{"compound": "CdHgZn2Se4", "space_group": "P3m1", "system": "under biaxial strain of +3% in the (0001) plane, other dimensions fixed", "method": "PBE0", "computed minimum vertical band gap [eV]": 1.437}
{"compound": "In2FBr", "space_group": "P4/mmm", "method": "PET-MAD-S 1.6 (machine-learned potential)", "modulus of rigidity (Hill average) [GPa]": 4.47, "E_Hill [GPa]": 12.50, "elastic tensor component C11 [GPa]": 28.78, "elastic tensor component C12 [GPa]": 24.37, "elastic tensor component C13 [GPa]": 8.88, "elastic tensor component C33 [GPa]": 44.72}
{"compound": "TaVSe5", "space_group": "I4mm", "system": "at a pressure of 1.5 GPa", "method": "PET-OMAD-S (machine-learned potential)", "atomic volume [A^3/atom]": 34.6}
{"compound": "CuAu-type GaInP2", "system": "at a pressure of 1.5 GPa", "method": "GW (G0W0@LDA)", "computed band-gap energy [eV]": 1.64, "experiment": "GaInP2 (phase not stated) at ambient pressure: band gap = 1.8 eV"}
{"compound": "SrTiO3", "space_group": "Pm-3m", "system": "at the lattice parameters of SrZrO3", "method": "PW91", "computed band-gap energy [eV]": 1.55, "experiment": "unstrained SrTiO3 (Pm-3m): band gap = 3.31 eV (powder, diffuse reflectance)"}
{"compound": "TiTa2NbN4", "space_group": "R3m", "system": "at a pressure of 6 GPa", "method": "r2SCAN meta-GGA", "lattice parameter a [Å]": 3.057, "unit-cell parameter c [Å]": 30.26, "theoretical density [g/cm^3]": 11.36, "mean nearest-neighbour distance [Å]": 2.151, "shortest bond length from Ta to its first coordination sphere [Å]": 2.157, "longest center-to-vertex distance in the Ta coordination polyhedron [Å]": 2.179}
{"compound": "GeBiSbTe4", "space_group": "R-3m", "method": "rVV10", "atomic volume [A^3/atom]": 33.2}
{"compound": "Ga2AlP3", "space_group": "P3m1", "system": "biaxially strained by +2% in the (0001) plane", "method": "GFN1-xTB (tight binding)", "remark": "without LO-TO splitting", "top zone-centre optical mode [cm^-1]": 377}